Crystal	Space group	expt.	Theory	Remark	Result
orthorhombic S4 Sc1 Ta2	Imm2	-	r²SCAN	-	44 component of the elastic stiffness tensor in Voigt notation 62.1 GPa; 55 component of the elastic stiffness tensor in Voigt notation 73.4 GPa; 66 component of the elastic stiffness tensor in Voigt notation 33.5 GPa
La2PdAg2	Amm2	-	r²SCAN	-	44 component of the elastic stiffness tensor in Voigt notation 9.9 GPa; 55 component of the elastic stiffness tensor in Voigt notation 11.3 GPa; 66 component of the elastic stiffness tensor in Voigt notation 30.3 GPa
tetragonal Ag1 Ga2 Mg3	P4/mmm	-	r²SCAN	-	11 component of the elastic stiffness tensor in Voigt notation 72.2 GPa; 12 component of the elastic stiffness tensor in Voigt notation 52.9 GPa; 13 component of the elastic stiffness tensor in Voigt notation 51.8 GPa; 33 component of the elastic stiffness tensor in Voigt notation 71.6 GPa; 44 component of the elastic stiffness tensor in Voigt notation 32.4 GPa; 66 component of the elastic stiffness tensor in Voigt notation 30.5 GPa
tetragonal Si1 Ti1 Zr1	I4/mmm	-	r²SCAN	-	11 component of the elastic stiffness tensor in Voigt notation 186 GPa; 12 component of the elastic stiffness tensor in Voigt notation 132 GPa; 13 component of the elastic stiffness tensor in Voigt notation 66.9 GPa; 33 component of the elastic stiffness tensor in Voigt notation 307 GPa; 44 component of the elastic stiffness tensor in Voigt notation 91.8 GPa; 66 component of the elastic stiffness tensor in Voigt notation 135 GPa
orthorhombic Cr6 Ge6 Ho1	Amm2	-	r²SCAN	-	11 component of the elastic stiffness tensor in Voigt notation 265 GPa; 12 component of the elastic stiffness tensor in Voigt notation 44.6 GPa; 13 component of the elastic stiffness tensor in Voigt notation 51.1 GPa; 22 component of the elastic stiffness tensor in Voigt notation 157 GPa; 23 component of the elastic stiffness tensor in Voigt notation 15.2 GPa; 33 component of the elastic stiffness tensor in Voigt notation 164 GPa
MnFe2Ga3	Cmmm	-	r²SCAN	-	44 component of the elastic stiffness tensor in Voigt notation 76.1 GPa; 55 component of the elastic stiffness tensor in Voigt notation 78.2 GPa; 66 component of the elastic stiffness tensor in Voigt notation 120 GPa
monoclinic N3 O1 Ti8	C2/m	-	r²SCAN	-	44 component of the elastic stiffness tensor in Voigt notation 159 GPa; 55 component of the elastic stiffness tensor in Voigt notation 44.2 GPa; 66 component of the elastic stiffness tensor in Voigt notation 50.7 GPa; 15 component of the elastic stiffness tensor in Voigt notation -2.1 GPa; 25 component of the elastic stiffness tensor in Voigt notation -58.3 GPa; 35 component of the elastic stiffness tensor in Voigt notation 48.4 GPa
monoclinic As3 Sn1 Zn2	Cc	-	r2SCAN+rVV10	-	46 component of the elastic stiffness tensor in Voigt notation -6.2 GPa
orthorhombic Ag7 La1 Zn5	Imm2	-	r²SCAN	-	44 component of the elastic stiffness tensor in Voigt notation 20.4 GPa; 55 component of the elastic stiffness tensor in Voigt notation 18.0 GPa; 66 component of the elastic stiffness tensor in Voigt notation 14.1 GPa
monoclinic Ba2 O6 Sr1 W1	P2_1/c	-	r²SCAN	-	44 component of the elastic stiffness tensor in Voigt notation 27.0 GPa; 55 component of the elastic stiffness tensor in Voigt notation 36.5 GPa; 66 component of the elastic stiffness tensor in Voigt notation 45.4 GPa; 15 component of the elastic stiffness tensor in Voigt notation -9.3 GPa; 25 component of the elastic stiffness tensor in Voigt notation 11.5 GPa; 35 component of the elastic stiffness tensor in Voigt notation -2.6 GPa
orthorhombic Ba1 Mn1 O2 Se1	Cmcm	-	r²SCAN	-	11 component of the elastic stiffness tensor in Voigt notation 147 GPa; 12 component of the elastic stiffness tensor in Voigt notation 25.3 GPa; 13 component of the elastic stiffness tensor in Voigt notation 29.7 GPa; 22 component of the elastic stiffness tensor in Voigt notation 47.3 GPa; 23 component of the elastic stiffness tensor in Voigt notation 41.7 GPa; 33 component of the elastic stiffness tensor in Voigt notation 176 GPa
C10H14N2NiO6	P21	-	r2SCAN+rVV10	-	44 component of the elastic stiffness tensor in Voigt notation 5.5 GPa; 55 component of the elastic stiffness tensor in Voigt notation 6.7 GPa; 66 component of the elastic stiffness tensor in Voigt notation 8.7 GPa; 15 component of the elastic stiffness tensor in Voigt notation 1.8 GPa; 25 component of the elastic stiffness tensor in Voigt notation 1.5 GPa; 35 component of the elastic stiffness tensor in Voigt notation -4.8 GPa
C5H16Cl2MgO9P2	P-1	-	r2SCAN+rVV10	-	24 component of the elastic stiffness tensor in Voigt notation 3.3 GPa; 25 component of the elastic stiffness tensor in Voigt notation 4.3 GPa; 26 component of the elastic stiffness tensor in Voigt notation 2.1 GPa; 34 component of the elastic stiffness tensor in Voigt notation -4.2 GPa; 35 component of the elastic stiffness tensor in Voigt notation -0.1 GPa; 36 component of the elastic stiffness tensor in Voigt notation 2.2 GPa
orthorhombic Ag3 Al2 Ga1	Pmmn	-	r²SCAN	-	11 component of the elastic stiffness tensor in Voigt notation 139 GPa; 12 component of the elastic stiffness tensor in Voigt notation 75.3 GPa; 13 component of the elastic stiffness tensor in Voigt notation 71.6 GPa; 22 component of the elastic stiffness tensor in Voigt notation 153 GPa; 23 component of the elastic stiffness tensor in Voigt notation 60.2 GPa; 33 component of the elastic stiffness tensor in Voigt notation 167 GPa
tetragonal Cr1 Lu1 O4	I4_122	-	r2SCAN+U	-	11 component of the elastic stiffness tensor in Voigt notation 244 GPa; 12 component of the elastic stiffness tensor in Voigt notation 76.5 GPa; 13 component of the elastic stiffness tensor in Voigt notation 98.1 GPa; 33 component of the elastic stiffness tensor in Voigt notation 326 GPa; 44 component of the elastic stiffness tensor in Voigt notation 54.8 GPa; 66 component of the elastic stiffness tensor in Voigt notation 22.3 GPa
tetragonal Ca1 Ge1 Ni1 Si2	I4mm	-	r²SCAN	-	11 component of the elastic stiffness tensor in Voigt notation 151 GPa; 12 component of the elastic stiffness tensor in Voigt notation 66.5 GPa; 13 component of the elastic stiffness tensor in Voigt notation 68.3 GPa; 33 component of the elastic stiffness tensor in Voigt notation 178 GPa; 44 component of the elastic stiffness tensor in Voigt notation 61.6 GPa; 66 component of the elastic stiffness tensor in Voigt notation 49.3 GPa
tetragonal Hf1 Sn1 V1	P4/nmm	-	r²SCAN	elastically unstable	11 component of the elastic stiffness tensor in Voigt notation 123 GPa; 12 component of the elastic stiffness tensor in Voigt notation 130 GPa; 13 component of the elastic stiffness tensor in Voigt notation 86.7 GPa; 33 component of the elastic stiffness tensor in Voigt notation 205 GPa; 44 component of the elastic stiffness tensor in Voigt notation 68.0 GPa; 66 component of the elastic stiffness tensor in Voigt notation 121 GPa
tetragonal Cr1 Fe3 Ir12	P4/mmm	-	r²SCAN	-	11 component of the elastic stiffness tensor in Voigt notation 463 GPa; 12 component of the elastic stiffness tensor in Voigt notation 226 GPa; 13 component of the elastic stiffness tensor in Voigt notation 228 GPa; 33 component of the elastic stiffness tensor in Voigt notation 466 GPa; 44 component of the elastic stiffness tensor in Voigt notation 222 GPa; 66 component of the elastic stiffness tensor in Voigt notation 230 GPa
Cu6TaNbSe8	F-43m	-	r²SCAN	-	11 component of the elastic stiffness tensor in Voigt notation 81.3 GPa; 12 component of the elastic stiffness tensor in Voigt notation 16.4 GPa; 44 component of the elastic stiffness tensor in Voigt notation 20.5 GPa
orthorhombic Ni1 Ta1 Te5	Cmcm	-	r2SCAN+rVV10	-	11 component of the elastic stiffness tensor in Voigt notation 114 GPa; 12 component of the elastic stiffness tensor in Voigt notation 9.6 GPa; 13 component of the elastic stiffness tensor in Voigt notation 27.8 GPa; 22 component of the elastic stiffness tensor in Voigt notation 37.7 GPa; 23 component of the elastic stiffness tensor in Voigt notation 18.9 GPa; 33 component of the elastic stiffness tensor in Voigt notation 130 GPa
C4H10N8NiS2	C2/c	-	r2SCAN+rVV10	-	44 component of the elastic stiffness tensor in Voigt notation 8.7 GPa; 55 component of the elastic stiffness tensor in Voigt notation 16.4 GPa; 66 component of the elastic stiffness tensor in Voigt notation 10.4 GPa; 15 component of the elastic stiffness tensor in Voigt notation -25.8 GPa; 25 component of the elastic stiffness tensor in Voigt notation 1.3 GPa; 35 component of the elastic stiffness tensor in Voigt notation -2.6 GPa
hexagonal Hf2 N2 S1	P6_3/mmc	-	r²SCAN	-	11 component of the elastic stiffness tensor in Voigt notation 299 GPa; 12 component of the elastic stiffness tensor in Voigt notation 165 GPa; 13 component of the elastic stiffness tensor in Voigt notation 103 GPa; 33 component of the elastic stiffness tensor in Voigt notation 287 GPa; 44 component of the elastic stiffness tensor in Voigt notation 80.5 GPa
tetragonal Pd2 Si2 Zr1	I4/mmm	-	r²SCAN	-	11 component of the elastic stiffness tensor in Voigt notation 223 GPa; 12 component of the elastic stiffness tensor in Voigt notation 131 GPa; 13 component of the elastic stiffness tensor in Voigt notation 145 GPa; 33 component of the elastic stiffness tensor in Voigt notation 278 GPa; 44 component of the elastic stiffness tensor in Voigt notation 68.3 GPa; 66 component of the elastic stiffness tensor in Voigt notation 82.9 GPa
rhombohedral Na1 Se2 Y1	R-3m	-	r2SCAN+rVV10	-	11 component of the elastic stiffness tensor in Voigt notation 99.0 GPa; 12 component of the elastic stiffness tensor in Voigt notation 25.2 GPa; 13 component of the elastic stiffness tensor in Voigt notation 23.5 GPa; 33 component of the elastic stiffness tensor in Voigt notation 63.3 GPa; 44 component of the elastic stiffness tensor in Voigt notation 26.8 GPa; 14 component of the elastic stiffness tensor in Voigt notation 6.3 GPa
monoclinic Al3 F1 O4	Cc	-	r²SCAN	-	44 component of the elastic stiffness tensor in Voigt notation 131 GPa; 55 component of the elastic stiffness tensor in Voigt notation 117 GPa; 66 component of the elastic stiffness tensor in Voigt notation 106 GPa; 15 component of the elastic stiffness tensor in Voigt notation -3.3 GPa; 25 component of the elastic stiffness tensor in Voigt notation 12.3 GPa; 35 component of the elastic stiffness tensor in Voigt notation -21.1 GPa
2H-NbSe2	P63/mmc	C11 106 GPa, C12 14 GPa, C13 31 GPa, C33 52 GPa, C44 19.5 GPa	r2SCAN+rVV10	-	11 component of the elastic stiffness tensor in Voigt notation 153 GPa; 12 component of the elastic stiffness tensor in Voigt notation 52.2 GPa; 13 component of the elastic stiffness tensor in Voigt notation 11.5 GPa; 33 component of the elastic stiffness tensor in Voigt notation 42.2 GPa; 44 component of the elastic stiffness tensor in Voigt notation 12.6 GPa
triclinic Ge1 K1 Te3	P-1	-	r2SCAN+rVV10	-	44 component of the elastic stiffness tensor in Voigt notation 6.1 GPa; 55 component of the elastic stiffness tensor in Voigt notation 11.5 GPa; 66 component of the elastic stiffness tensor in Voigt notation 8.2 GPa; 14 component of the elastic stiffness tensor in Voigt notation -0.9 GPa; 15 component of the elastic stiffness tensor in Voigt notation -2.6 GPa; 16 component of the elastic stiffness tensor in Voigt notation 5.5 GPa
ZnCoO3	C2/c	-	r2SCAN+U	-	44 component of the elastic stiffness tensor in Voigt notation 102 GPa; 55 component of the elastic stiffness tensor in Voigt notation 43.2 GPa; 66 component of the elastic stiffness tensor in Voigt notation 24.4 GPa; 15 component of the elastic stiffness tensor in Voigt notation 10.2 GPa; 25 component of the elastic stiffness tensor in Voigt notation 19.9 GPa; 35 component of the elastic stiffness tensor in Voigt notation -20.2 GPa
monoclinic Ir1 Sn1 Ti1	Cm	-	r²SCAN	-	46 component of the elastic stiffness tensor in Voigt notation 0.9 GPa
monoclinic Cu3 Ga2 Sr2	C2/m	-	r²SCAN	-	44 component of the elastic stiffness tensor in Voigt notation 32.7 GPa; 55 component of the elastic stiffness tensor in Voigt notation 21.5 GPa; 66 component of the elastic stiffness tensor in Voigt notation 4.5 GPa; 15 component of the elastic stiffness tensor in Voigt notation -16.6 GPa; 25 component of the elastic stiffness tensor in Voigt notation 0.6 GPa; 35 component of the elastic stiffness tensor in Voigt notation 16.9 GPa
monoclinic Al3 Au7 La2	P2/m	-	r²SCAN	-	44 component of the elastic stiffness tensor in Voigt notation 37.2 GPa; 55 component of the elastic stiffness tensor in Voigt notation 39.9 GPa; 66 component of the elastic stiffness tensor in Voigt notation 42.8 GPa; 15 component of the elastic stiffness tensor in Voigt notation -0.7 GPa; 25 component of the elastic stiffness tensor in Voigt notation -4.1 GPa; 35 component of the elastic stiffness tensor in Voigt notation 4.6 GPa
cubic Al1 Mg3 Pt2	Fd-3m	-	r²SCAN	-	11 component of the elastic stiffness tensor in Voigt notation 188 GPa; 12 component of the elastic stiffness tensor in Voigt notation 69.1 GPa; 44 component of the elastic stiffness tensor in Voigt notation 51.3 GPa